Calculated properties

HSE06 run on Cs2Al2As2O9 [P-1, no. 2], arsenic-site tin (SnAs), substituted fraction x = 1/8 finished: calculated largest energy gap near the Fermi level = 2.878 eV, calculated energy gap between occupied and unoccupied states = 2.638 eV, total magnetic moment per cell = 1 Bohr magnetons, largest atomic spin magnetic moment = 0.862 Bohr magnetons
HSE06 run on InGa5Sb6 [P3m1] finished: calculated largest energy gap near the Fermi level = 0.423 eV, calculated energy gap between occupied and unoccupied states = 0.423 eV
HSE06 run on MgAg2SnSe4 [I-4, no. 82], silver-site mercury (HgAg) (site 2 of 2), substituted fraction x = 1/8 finished: calculated largest energy gap near the Fermi level = 0.914 eV, calculated energy gap between occupied and unoccupied states = 0.000 eV
CAM-B3LYP run on Zn2GeSiN4 [Pm, no. 6], neutral zinc monovacancy (VZn) (4-fold site), 32 atoms per supercell finished: calculated largest energy gap near the Fermi level = 2.905 eV, calculated energy gap between occupied and unoccupied states = 2.106 eV
r²SCANh run on In3Al2N5 [I-4m2, no. 119], neutral aluminum monovacancy (VAl), 50 atoms per supercell finished: calculated largest energy gap near the Fermi level = 0.760 eV, calculated energy gap between occupied and unoccupied states = 0.760 eV, total magnetic moment per cell = 3 Bohr magnetons, largest atomic spin magnetic moment = 0.546 Bohr magnetons [experimental value: Al0.40In0.60N (alloy, P63mc): optical gap 2.3 eV (film, 298 K, apparent gap, high residual carrier concentration, optical transmittance)]
HSE06+SOC run on MgCdTe2 [Pmc2_1, no. 26], magnesium-site silver (AgMg), substituted fraction x = 1/8 (remark: doubtful: the k-mesh, or the interpolation on it, may be too coarse) finished: calculated largest energy gap near the Fermi level = 1.645 eV
HSE06 run on stannite Cu2ZnGeSe4 [I-42m] finished: calculated largest energy gap near the Fermi level = 0.815 eV, calculated energy gap between occupied and unoccupied states = 0.815 eV [experimental value: Cu2ZnGeSe4 (phase not stated): band gap 1.63 eV (direct)]
r2SCAN run on Fr2KYBr6 [Fm-3m, no. 225], neutral yttrium-on-potassium antisite (YK), 40 atoms per supercell finished: calculated largest energy gap near the Fermi level = 4.340 eV, calculated energy gap between occupied and unoccupied states = 0.000 eV
HISS run on sillimanite (Al2SiO5) [Pnma, no. 62], aluminum-site silver (AgAl) (4-fold site), substituted fraction x = 1/16 (remark: doubtful: the cell isn't fully relaxed) finished: calculated largest energy gap near the Fermi level = 5.426 eV, calculated energy gap between occupied and unoccupied states = 2.623 eV [experimental value: undoped Al2SiO5 (Pnma): band gap 9.1 eV (single crystal, XPS valence edge plus core-level electron energy loss onset)]
HSE06 run on In2AlP3 [Pm] finished: calculated largest energy gap near the Fermi level = 2.087 eV, calculated energy gap between occupied and unoccupied states = 2.087 eV
HSE06 run on Ga4BP5 [R3m, no. 160], neutral phosphorus monovacancy (VP) (site 1 of 5), 40 atoms per supercell finished: calculated largest energy gap near the Fermi level = 0.567 eV, calculated energy gap between occupied and unoccupied states = 0.567 eV, total magnetic moment per cell = 1 Bohr magnetons, largest atomic spin magnetic moment = 0.220 Bohr magnetons
DD-r²SCANH run on CsBa2Nb3O10 [P4/mmm, no. 123] finished: calculated largest energy gap near the Fermi level = 3.496 eV, calculated energy gap between occupied and unoccupied states = 3.496 eV [experimental value: band gap 3.25 eV (powder, diffuse reflectance)]